Calculated properties

We ran PBE+D3 on NbFeSb [F-43m] and found that its net spin moment is 0.0 μB/atom.
When rhombohedral indium hydroxide [R$\bar{3}$] (on the r2SCAN structure) is calculated with B3LYP, the calculated smallest direct band-gap energy E$_{g}$,dir is 5.02 eV. Experimentally, In(OH)3 (cubic, Im-3) has a band gap of 4.99 eV (powder, UV-vis diffuse reflectance).
We ran r²SCAN+D3 on wurtzite beryllium oxide [P6$_{3}$mc] (remark: without LO-TO splitting) and found that its highest phonon wavenumber at q = 0 (without LO–TO splitting) is 905 1/cm. Measurements on it find a highest zone-centre phonon of 1097 cm⁻¹ (bromellite, Raman).
We ran DFT-PBEsol on olivine-type Mg$_{2}$GeSe$_{4}$ and found that its mean atomic volume is 24 Å^3/atom.
When Ti$_{2}$GeC MAX phase is calculated with r²SCANh, the Debye temperature is 634 K. In experiments on Ti2GeC (P63/mmc), the Debye temperature is 625 K (211 MAX phase, calorimetric).
When antifluorite Li2Te [Fm-3m] is calculated with LAK, the calculated smallest direct band-gap energy E$_{g}$,dir is 4.03 eV.
When BiCu3O2(SeO3)2Cl [Pmmn] is calculated with DFT (LDA), the calculated band gap is 0.4 eV.
We ran BEEF-vdW on CsCl-type ruthenium aluminide and found that its elastic constant C$_{33}$ is 311 GPa, its elastic constant C$_{44}$ is 122 GPa and its elastic constant C$_{66}$ is 122 GPa.
We ran G₀W₀@r²SCAN, plus r²SCAN's shift by spin-orbit coupling on γ-cesium lead iodide [Pnma] (on the r2SCAN+rVV10 structure) and found that its calculated smallest direct band-gap energy E$_{g}$,dir is 1.97 eV.
We ran B3LYP on orthorhombic Cs$_{2}$ZnGe$_{3}$Te$_{8}$ [P2$_{1}$2$_{1}$2$_{1}$] (remark: it relaxed far from the starting structure) and found that its calculated smallest direct band-gap energy E$_{g}$,dir is 1.78 eV. Experimentally, it has a band gap of 1.07 eV (orthorhombic).
We ran LAK on cubic perovskite strontium germanate and found that its isotropic shear modulus is 134 GPa, its Young's modulus (isotropic average) is 323 GPa, its ν (polycrystalline) is 0.210, its elastic constant C$_{11}$ is 314 GPa, its elastic constant C$_{12}$ is 121 GPa and its elastic constant C$_{13}$ is 121 GPa.
We ran HSE06+D3 on α-sodium tetraborate and found that its a-axis length is 6.480 Å, its unit-cell edge length b is 8.528 Å, its c-axis lattice parameter is 10.378 Å, its unit-cell parameter α is 93.20 deg, its interaxial angle β is 94.87 deg and its interaxial angle gamma is 90.53 deg.